First-principles data

crystal; symmetry; method; mean atomic volume [Å3/atom]; experimental value
wurtz-stannite CdLi2GeS4; -; hybrid DFT (HSE06); 21.3; volume = 21.10 Å³/atom (296 K, diffraction)
GdZn3; Pnma; DFT (r2SCAN); 18.3; -
V2ScCs3O8; P-3m1, #164; r²SCAN+rVV10; 17.7; -
two-layer pseudowollastonite (calcium metasilicate); C2/c, #15; DFT (r2SCAN); 13.2; volume = 13.27 Å³/atom (diffraction)